compound, space group, case, functional, remark, result, expt.
Al2GeO6Sn, "R3, No. 146", -, LAK, doubtful: it includes the strain energy of another functional's geometry, formation enthalpy -2.23 eV per atom, -
MoSSe, "Pnma, No. 62", "two-dimensional (2D) nanosheet, 2-layer stack", rVV10, -, cleavage energy 0.46 J/m², -
bcc Fe(1 1 0) surface, -, t_film = 5.9 Å, PET-OMat-S (machine-learned potential), -, surface energy per unit area 2.59 J/m², "Fe (δ, Im-3m): mean surface energy 1.91 J/m² (at melting point, in argon, zero creep)"
Ga2O3, -, "(0001) film, about 9 Å thick, with Sc for the outermost Ga", DFT-PBEsol, -, ionization energy 3.90 eV, -
Al2GaIn2P5(11-20) surface, "R3m, No. 160", t_film = 6.0 Å, DFT (r2SCAN), -, electron affinity (EA) 4.77 eV, -
In2SbCl, P-6m2, "sheet, 2 layers", rev-vdW-DF2, -, mean nearest-neighbour (NN) spacing 2.823 angstrom; thickness t measured between outermost atomic centres 10.27 angstrom; average interlayer distance d 6.551 angstrom, -
Pd, -, "(001) surface slab, about 10 Å thick, with cobalt in place of the outermost palladium", DFT-PBEsol, -, work function 4.54 eV, -
2H-CSi(11-20) surface, -, H-terminated 12.3 Å slab, DFT (LDA), -, electron affinity (EA) 2.65 eV, -
AsIn, "Cmc2_1, No. 36", -, PET-OMat-S (machine-learned potential), -, volume 29.7 Å³ per atom, AsIn (F-43m): volume 27.79 Å³/atom (diffraction)
Al2InLiP4Sr, "P-42m, No. 111", -, PET-OMat-S (machine-learned potential), -, Voigt–Reuss–Hill shear modulus 12.64 GPa; E_VRH 35.20 GPa; highest Gamma-point phonon wavenumber of the calculated cell 473.4 1/cm; Hill-averaged Poisson ratio 0.392; longitudinal wave velocity of the polycrystalline aggregate 4.890 km s⁻¹; polycrystalline shear wave velocity 2.061 km s⁻¹, -
P2W(1 1 0) surface, "C2/m, No. 12", t_film = 8.7 Å, DFT-PBEsol, -, mean nearest-neighbour (NN) spacing 2.365 angstrom; film thickness measured between the outermost atomic centers 7.795 angstrom; min. internuclear distance 2.180 angstrom, -
NiTe2, "Pa-3, No. 205", "Cr_Ni, substituted fraction x = 1/8", MACE-MPA-0 (machine-learned potential), -, ΔE_sub 0.30 eV, -